First-principles data

Experiment gives GaAs (F-43m) a band gap of 1.4 eV (cubic, 298 K). When cubic GaAs is calculated with r2SCANh, the calculated minimum direct energy gap is 1.449 eV.
When SbTe5 in P2/m, No. 10 ((001) in-plane biaxial strain of +3%) is calculated with hybrid DFT (HSE06), the total energy per atom referenced to zero strain is 7.639 meV atom⁻¹ and the average in-plane stress (tensile positive) is 1.239 GPa.
When zircon-type ScVO4 in I4_1/amd, No. 141 is calculated with DFT (r2SCAN), the highest zone-center phonon frequency of the computed cell is 938.1 cm^-1.
When MgCd3Te3Se in R3m, No. 160 is calculated with DFT-PBEsol, the atomic volume is 32.3 Å^3/atom.
When KMgSb (P4/nmm) is measured, the volume is 31.65 Å³/atom (diffraction). When KMgSb in P4/nmm is calculated with DFT-PBEsol, the atomic volume is 31.3 Å^3/atom.
When α-Sn ((111) in-plane biaxial strain of +2%) is calculated with optB88-vdW, the density of states N(E) averaged over approximately EF ± 0.2 eV is 0.114 states/eV per atom, the total energy per atom referenced to zero strain is 6.620 meV atom⁻¹ and the average in-plane stress (tensile positive) is 1.455 GPa.
We ran DFT-PBEsol on Mg6Zn2N in Fm-3m, No. 225 (remark: without LO-TO splitting) and found that its highest-frequency Γ mode without LO–TO splitting is 485 cm^-1.
Experiment gives WSe2 (P63/mmc) a = 3.28 Å and a density of 9 g/cm³ (hexagonal). We ran r2SCAN+D3(BJ) on 2H-WSe2 in P63/mmc and found that its a-axis lattice constant is 3.297 angstrom, its c lattice constant is 13.08 angstrom, its crystal density is 9.219 g cm⁻³, its average nearest-neighbour interatomic distance is 2.528 angstrom and its shortest distance between tungsten and a neighbouring atom is 2.528 angstrom.